Computed values

| compound | space group | system | method | result | measured |
|---|---|---|---|---|---|
| pentatitanium trisilicide | #193 | - | LAK | Ti spin moment 0.00 Bohr magnetons | - |
| monoclinic cadmium metasilicate | - | - | PBE0 | unit cell dimension a 6.987 Å; unit-cell parameter b 7.284 Å; c-axis lattice parameter 15.148 Å; β 95.08 deg | a = 6.946, b = 7.256, c = 15.07 Å (on the paper's own axes) |
| CsYZnSe3 | Cmcm | on the r2SCAN+rVV10 structure | PBE0 | calculated band-gap energy 3.74 eV | band gap = 2.29 eV ((001) face, optical) |
| AlB2-type tantalum diboride | - | - | r2SCAN | compression modulus 317 GPa | bulk modulus = 336.3 GPa (AlB2-type hexagonal, powder, equation of state from high-pressure X-ray diffraction) |
| body-centered tetragonal niobium dioxide | #88 | - | HSE06 | calculated minimum direct band gap 1.60 eV | - |
| magnesium niobate | #60 | - | revPBE | calculated band-gap energy 3.65 eV | optical gap = 4.2 eV (single crystal, 15 K, optical absorption edge) |
| cesium bismuth telluride | #12 | - | BEEF-vdW | calculated band-gap energy 0.46 eV | band gap = 0.08 eV (approximate) |
| BaMn2P2 | I4/mmm | - | revTPSS | calculated band-gap energy 0.00 eV | - |
| B32 LiIn | - | - | PBE | compression modulus 33 GPa | bulk modulus = 39 GPa (NaTl type) |
| cubic Laves phase yttrium dialuminide | - | - | optB86b-vdW | average volume per atom 20.1 Å³ per atom | - |
| cubic tantalum carbide | - | - | r2SCAN | average volume per atom 11.1 Å³ per atom | volume = 11.04 Å³/atom (diffraction) |
| chromium gallium carbide | #194 | - | RPBE | compression modulus 149 GPa | bulk modulus = 188 GPa (MAX phase) |